Calculated properties

crystal, space group, experimental value, theory, volume [Å³/atom]
zircon-type TaBO4, -, volume 8.82 Å³/atom (diffraction), PBEsol, 9
Cs2In3As, P6/mmm, -, r²SCAN+rVV10, 39
Fe6OF11, "Amm2, #38", -, r²SCAN+U, 12
K2S2O6, P63mc, K2S2O6 (P321): volume 17.40 Å³/atom (diffraction), PBE, 18
Sc2InCl5F2, "C2/m, #12", -, r²SCAN+rVV10, 23
NaCa2N6, "I4/mmm, #139", -, r2SCAN, 13
Ba3Fe2RuO9, P-3m1, -, r2SCAN, 13
Th3SiAs2, "P4/nmm, #129", -, r2SCAN, 27
Na3AlCr2O6, C2/m, -, r²SCAN+U, 10
NaSbSe2, "P2_1/c, #14", -, r2SCAN, 28
Li2CrN2, "P4_2/nmc, #137", -, r2SCAN, 9
Cs2IrF6, "P-3m1, #164", "volume 18.78 Å³/atom (296 K, diffraction)", r2SCAN, 19
Eu3O2(OH)2, R-3m, -, PBE, 14
NaTlO, "P3m1, #156", -, r2SCAN, 19
MgNi11, "Cmmm, #65", -, r2SCAN, 11
MnAlSiN3, "Cc, #9", -, r2SCAN, 11